In3Hg5O4 (space group Cm) / PBEsol / volume 21 Å^3/atom
CdAl11 (space group Amm2) / PET-OMat-S (machine-learned potential) / volume 17 Å^3/atom
alpha-quartz GeO2 (space group P3121) / rigid-ion Morse (force field) / volume 17 Å^3/atom; vs lab value: volume 13.54 Å³/atom (298 K, diffraction)
2H-SiC (space group P63mc), started as wurtzite / LDA / volume 10 Å^3/atom; vs lab value: volume 10.34 Å³/atom (diffraction)
Rb2CuSbBr6 (space group P-3m1) / PBE+D4 / volume 32 Å^3/atom
Ti5Se4 (space group I4/m), +0.75% biaxial strain in the (001) plane / PET-MAD-S 1.6 (machine-learned potential) / volume 18 Å^3/atom
CdZn2S3 (space group P3m1) / vdW-DF-cx / volume 22 Å^3/atom
TaNbV2O10 (space group Pm) / PBE / volume 13 Å^3/atom
Hf2SSeTe2 (space group P3m1) / PBE+D3(BJ) / volume 26 Å^3/atom
hcp Co, (0001) biaxial strain, ε = +2.4% / r2SCAN / volume 11 Å^3/atom; vs lab value: unstrained Co (P63/mmc): volume 11.07 Å³/atom (diffraction)
Al4PAs2Sb (space group Pm), +0.8% uniaxial deformation along [001] / PBEsol / volume 24 Å^3/atom
IrPt (space group R-3m), (10-10) biaxial strain, ε = +3% / MACE-MPA-0 (machine-learned potential) / volume 15 Å^3/atom
NiPtCu6 (space group Fm-3m) / RPBE / volume 13 Å^3/atom
Ru2Si (space group P63/mmc), 16 GPa / PET-OMAD-S (machine-learned potential) / volume 12 Å^3/atom
La2AuZn (space group P4/mmm) / PET-OMat-S (machine-learned potential) / volume 27 Å^3/atom
Ag3AuI4 (space group P3m1) / PET-OMAD-S+D3(BJ) (machine-learned potential) / volume 28 Å^3/atom